Computed values

Crystal, Symmetry, Case, experiment, Theory, Remark, Result
Heusler Ni2VGa, -, -, -, "PET-OMat (a learned potential that was trained on PBE), at its own relaxed structure and not DFT's", -, energy of formation -0.3 eV per atom
PdTe2, P-3m1, on the r2SCAN+rVV10 structure, "band gap 0 eV (C6, a metal, no gap)", HSE06, -, calculated band gap 0.0 eV
Ruddlesden–Popper Sr3Ti2O7, I4/mmm, -, "a = 3.9, c = 20.38 Å (Sr3Ti2O7 type)", r2SCAN0, -, lattice constant a 3.878 Å; lattice constant c 20.227 Å
B2 ScAl, Pm-3m, -, -, "PET-OMATPES (a learned potential that was trained on r2SCAN), at its own relaxed structure and not DFT's", -, energy of formation -0.5 eV per atom
LiNbO3-type lithium tantalate, -, -, "a = 5.154, c = 13.781 Å (298 K, melt Ta/Li ratio 0.95)", PBE, -, lattice constant a 5.192 Å; lattice constant c 13.922 Å
B11 TiAu, -, -, TiAu (Pm-3m): volume 17.23 Å³/atom (diffraction), RPBE, -, volume 18 Å³ per atom
KV4O10, Cmcm, -, -, MS2, -, net moment 0.1 μB per atom
coloradoite (mercury telluride), -, -, formation enthalpy -33.9 kJ/mol (298 K), PBE, -, energy of formation -0.2 eV per atom
KEuPSe4, P21/m, -, -, rVV10, -, net moment 1.0 μB per atom
stannite copper cobalt tin sulfide, -, -, -, "HSE06, corrected for spin-orbit coupling", -, calculated band gap 1.7 eV
hcp holmium, P63/mmc, -, "bulk modulus 39.7 GPa (298 K, isothermal)", revPBE, -, bulk modulus 41 GPa
cubic scandium oxide, -, -, bulk modulus 154 GPa, PBE, -, bulk modulus 167 GPa
hafnium tin carbide MAX phase, -, -, -, r2SCAN, -, volume 17 Å³ per atom
defect stannite HgIn2Te4, -, -, "band gap 0.9 eV (defect stannite, single crystal, 300 K, direct, E perpendicular to c, electroreflectance)", PBE0, -, calculated least direct gap 1.80 eV
Li2TiGeO5, P4/nmm, single point on the r2SCAN geometry, -, r2SCAN with independent particles and G0W0's gap, -, electronic permittivity 3.16
MnP-type cobalt monophosphide, -, -, -, HSE06+D3, -, net moment 0.2 μB per atom
chalcopyrite copper indium telluride, -, -, "Young's modulus 64 GPa (chalcopyrite, ultrasound), Poisson's ratio 0.313", PBE+D3, -, isotropic shear modulus 19.6 GPa; isotropic Young's modulus 51.9 GPa; isotropic Poisson's ratio 0.325; elastic constant C11 65.3 GPa; elastic constant C12 41.9 GPa; elastic constant C13 41.1 GPa
pseudo-hollandite TlCr5Se8, -, -, -, r2SCAN, -, spin moment of Cr 2.95 μB
cubic magnesium stannide, -, -, "bulk modulus 41.3 GPa (single crystal, from measured single-crystal elastic constants)", LDA, -, bulk modulus 47 GPa
C12A7, I-4, -, -, r2SCANh, without LO-TO splitting, top optical phonon 943 cm⁻¹
YAP (yttrium orthoaluminate), -, -, "static permittivity 16 (orthorhombic, at 1 MHz)", PBEsol, -, static permittivity 17
orthorhombic silicon phosphide, Cmc21, r2SCAN+rVV10 optimized structure, band gap 1.71 eV, DD-RSH-CAM, -, calculated least direct gap 2.08 eV
cesium silver titanium sulfide (Cs2Ag2TiS4), P42/mcm, -, "a = 6.024, c = 13.566 Å (153 K, X-ray diffraction)", r2SCAN+D3, -, lattice constant a 6.005 Å; lattice constant c 13.631 Å
RbBa2P5O15, Pc, single point on the r2SCAN geometry, -, G0W0 from r2SCAN, -, calculated least direct gap 8.81 eV